compound	space group	system	expt.	functional	remark	net moment [μB per atom]
Ru3Co2Ni	P-3m1	on the lattice of Fe3Co2Ni	-	LDA	-	0.00
FePtPdNi	Pmmm	at 16 GPa	-	WC	-	1.14
orthorhombic NiFeSSe	No. 25	+2% biaxial strain in the (001) plane	-	rev-vdW-DF2	-	0.00
cubic Re₂RbO₆	No. 227	-	-	PBEsol	-	0.23
V2TaNbO8	C2/m	-	-	MS2	-	0.33
tetragonal Co₉PtFe₂	No. 123	-	-	LDA	doubtful	1.42
SrMn3V4O12	C2/m	-	-	r2SCAN	-	0.25
tetragonal AlRuBi₂O₆	No. 87	-	-	HSE03	-	0.11
cubic WHfEuNaO₆	No. 216	-	-	PBEsol	-	0.69
Cu2CoO3	P21/m	-	-	PBE+U	-	0.00
CrFePtNi	Pmm2	+1.5% biaxial strain in the (100) plane	-	PBEsol	-	0.00
tetragonal NiVHf₂	No. 123	-	-	PBEsol	-	0.05
hexagonal BiCrTi	No. 189	-	-	PBE	doubtful	0.80
V2RhMoO8	C2/m	-	-	PBE+U	-	0.25
Fe2Pt3Ni3	P-4m2	-	-	vdW-DF-cx	-	1.17
CrVO4-type iron phosphate	-	-1% biaxial strain in the (001) plane	-	PBE	-	0.81
hexagonal CoRh	No. 187	+2.4% biaxial strain in the (10-10) plane	-	rSCAN	-	1.37
rhombohedral RuV₂CoO₆	No. 146	-1% biaxial strain in the (0001) plane	-	PBEsol	-	0.30
hexagonal Co₄FeDy	No. 187	-1% biaxial strain in the (0001) plane	-	PBEsol	-	2.11
Li2VO3	Cc	spins ferromagnetic	-	r2SCANh	-	0.17
cubic perovskite barium ruthenate	-	-	saturation moment per atom 0.16 μB (3C cubic perovskite)	PBEsol	-	0.32
rhombohedral Mn₃SeO₆	No. 148	-	-	TPSS	-	1.30
monoclinic FeKTe₂	No. 15	+3% biaxial strain in the (010) plane, other dimensions held	-	PBE	-	0.00
trigonal SnCdCu₂O₄	No. 164	at 5 GPa	-	PBE+D3(BJ)	-	0.08
rhombohedral Co₅CuO₈	No. 166	-	-	PBE+U	-	0.00
trigonal EuBa₂Si₆	No. 164	-	-	PBEsol	-	0.77
magnesiocoulsonite (V₂MgO₄)	-	-	-	PBE+U	not the ground state	0.57
orthorhombic TaVSe₄	No. 65	+1.5% uniaxial strain along [001], other dimensions held	-	PBE	-	0.29
trigonal FeMnTe₂	No. 164	-0.5% biaxial strain in the (0001) plane	-	PBE	-	1.16
TiVO4	I41md	-	-	PBE	-	0.17
Pb2BiVO6	P4/mmm	-	-	LDA	not the ground state	0.10
VPtSe2Te2	P2/m	-	-	vdW-DF2	-	0.27